Calculated properties

Calculations on beta-InSe in P63/mmc with HSE06 yield a computed smallest valence-to-conduction band separation at the same k-point of 1.27 eV and a bandgap calculated with spin–orbit coupling (SOC) of 1.24 eV. As measured, it has a band gap of 1.34 eV (12 K, photoluminescence) and a band gap of 1.34 eV (as the energy of the lowest free exciton, at 17 K, by optical absorption, on a single crystal).